Calculated properties

We ran DFT-PBEsol on the Mg_Mo defect (12-fold site) in Mo₃B₂ (P4/mbm, no. 127) (substituted fraction x = 1/18) and found that its density of electronic states g(E) within roughly 0.4 eV on either side of the Fermi level is 0.489 states/eV per atom. When the B_C defect (site 2 of 3) in Hf₄Zr₃C₃N₄ (Cm, no. 8) (substituted fraction x = 1/9) is calculated with r²SCAN+SOC, the density of electronic states g(E) within roughly 0.4 eV on either side of the Fermi level is 0.230 states/eV per atom. We ran DFT-HSE06 on ilmenite CdTiO3 (R-3) (remark: doubtful: two programs disagree under PBEsol) and found that its enthalpy of formation is -2.43 eV atom⁻¹. Experiment gives it a formation enthalpy of -1231 kJ/mol, or -2.551 eV/atom (298 K, Barin's thermochemical tables). When the Fe₃Al(101̄1) surface (P6₃/mmc, no. 194) (film thickness 9.0 Å) is calculated with BLYP, the net magnetic moment μ is 1.71 μ_B/atom. We ran MACE-MPA-0 (machine-learned potential) on the Cuᵢ⁰ defect in Ba₂TiSnO₆ (Fm3̄m, no. 225) (30-site supercell, all Δμ = 0 relative to the elemental phases) and found that its ΔEf is 4.37 eV. When the (110) surface of ZrAlMoN3 (I4mm) (6.5 Å film) is calculated with DFT-r2SCAN, the average nearest-neighbor distance is 2.027 Å, the film thickness measured between the outermost atomic centers is 4.573 Å and the closest atom–atom distance is 1.964 Å. When Mg₂In₆Ga (Immm, no. 71) is calculated with MACE-MPA-0 (machine-learned potential), the Hill-averaged shear modulus GH is 7.58 GPa, the Hill-averaged Young's modulus is 21.39 GPa, the largest normal-mode wavenumber at the simulation cell's Brillouin-zone center is 159.6 cm⁻¹, the Poisson's ratio (Hill) is 0.410, the polycrystalline longitudinal elastic wave velocity vl is 2.875 km s⁻¹ and the transverse sound velocity vt of the polycrystalline aggregate is 1.121 km s⁻¹. We ran DFT (LDA) on the V_Sb⁰ defect (site 1 of 4) in In₂Al₅Sb₇ (Imm2, no. 44) (28-atom supercell) (remark: doubtful) and found that its net spin magnetization integrated over the cell is 0.130 Bohr magnetons and its max. atomic spin moment ms is 0.015 Bohr magnetons. We ran BEEF-vdW on the As_Sn defect in Pt₂SnSi₂ (P6₃/mmc, no. 194) (substituted fraction x = 1/8) and found that its ΔE_sub is 0.75 eV. When AuCuZn2 (Pmmn) is calculated with vdW-DF-C09, the density of electronic states g(E) within roughly 0.4 eV on either side of the Fermi level is 0.259 states/eV per atom. We ran MACE-MPA-0+D3(BJ) (machine-learned potential) on M'-LuTaO₄ and found that its enthalpy of formation is -3.52 eV atom⁻¹. We ran DFT-HSE06 on the Zr₂Ru₃PdSi₃(110) surface (Amm2, no. 38) (film thickness 5.3 Å) (remark: doubtful: it includes the strain energy of another functional's geometry) and found that its γ_surf is 2.19 J m-2.